MgBeSe2 (I-42d, no. 122) by r2SCAN meta-GGA → E_form -1.16 eV/atom
GeSnC (Ima2) by HSE06 hybrid DFT → E_form 0.75 eV/atom
PtS (P42/m) by MACE-MPA-0 (machine-learned potential) → E_form -0.38 eV/atom; vs lab value: PtS (P42/mmc): formation enthalpy -20.18 kcal/mol (298 K)
Na2TaBiSe6 (R-3, no. 148) by DFT-LDA (remark: doubtful: it includes the strain energy of another functional's geometry) → E_form -0.51 eV/atom
ScSiGe (Cmcm, no. 63) by HSE06 hybrid DFT → E_form -0.43 eV/atom
ScHf3C2Te2 (P-3m1, no. 164), ordering with P-3m1 symmetry, 0% of pairs unlike by PET-MAD-S 1.6 (machine-learned potential) → E_form -1.02 eV/atom
CeFe3B2 (P6/mmm, no. 191) by DFT (PBEsol) → E_form -0.43 eV/atom
Y4CdAuZn2 (Pmm2, no. 25) by r²SCAN+rVV10 (remark: doubtful: it includes the strain energy of another functional's geometry) → E_form -0.54 eV/atom
CdCu2I4 (I-42m, no. 121) by DFT-LDA → E_form -0.60 eV/atom
ordered Hg0.5Zn0.5S0.5Te0.5 (R3m, no. 160) by SevenNet-0 (machine-learned potential) → E_form -0.36 eV/atom
Sn7C (Pm, no. 6) by mBEEF (remark: doubtful: it includes the strain energy of another functional's geometry) → E_form 0.42 eV/atom
LaAgIn2Al (I-4m2, no. 119) by PET-OMat-S (machine-learned potential) → E_form -0.33 eV/atom
CuSi (F-43m, no. 216) by DFT (PBEsol) → E_form 0.65 eV/atom
CuSiP2 (I-42d, no. 122) by r2SCAN meta-GGA → E_form -0.17 eV/atom
Cd2InSbO6 (R3, no. 146) by r²SCAN+D3(BJ) (remark: doubtful: it includes the strain energy of another functional's geometry) → E_form -1.64 eV/atom
MgHg2Te3 (Cmc21, no. 36) by PET-MAD-S 1.6+D3(BJ) (machine-learned potential) → E_form -0.47 eV/atom
Co4Ga3Sn (R-3m, no. 166) by HSE06 hybrid DFT (remark: doubtful) → E_form -0.06 eV/atom
AgCuNiSn (Pmmm, no. 47) by rVV10 → E_form 0.06 eV/atom
Pb2Zn5S7 (R3m, no. 160) by PET-OMAD-S (machine-learned potential) → E_form -0.65 eV/atom
Cu8In3Sn (R3m, no. 160) by PET-MAD-S 1.6 (machine-learned potential) → E_form 0.02 eV/atom
RbYIn2Cl6 (R3, no. 146) by HSE06 hybrid DFT → E_form -1.77 eV/atom
Zr2WRu3Si3 (Amm2, no. 38) by MACE-MPA-0 (machine-learned potential) → E_form -0.73 eV/atom
Sr2RuAgZn6 (C2/m) by r²SCAN+SOC (remark: doubtful: it includes the strain energy of another functional's geometry) → E_form -0.13 eV/atom
AgAlSiTe2Se2 (C2, no. 5), ordering with C2 symmetry, 33% of pairs unlike by PET-OMAD-S (machine-learned potential) → E_form -0.30 eV/atom
GaSc3N3As (P3m1) by MS2 (remark: doubtful: it includes the strain energy of another functional's geometry) → E_form -1.01 eV/atom
BaCo3Ni2 (P6/mmm, no. 191) by DFT (PBEsol) → E_form 0.29 eV/atom
bismuth tungstate (Aea2, no. 41) by DFT (PBEsol) → E_form -1.79 eV/atom; vs lab value: Bi2WO6 (Pca21): formation enthalpy -1441 kJ/mol (oxide-melt solution calorimetry)
CdPt4PdSb (P4/mmm, no. 123) by DFT (PBEsol) → E_form -0.26 eV/atom
NaLi2AcBi2 (P-3m1) by r2SCAN meta-GGA → E_form -0.88 eV/atom
La2SbTe (Fd-3m, no. 227) by PET-MAD-S 1.6 (machine-learned potential) → E_form -1.74 eV/atom
Pb3HgZn3S7 (R3m, no. 160) by r2SCAN meta-GGA → E_form -0.57 eV/atom
Ca3SiO (Imma, no. 74) by DFT-LDA → E_form -1.83 eV/atom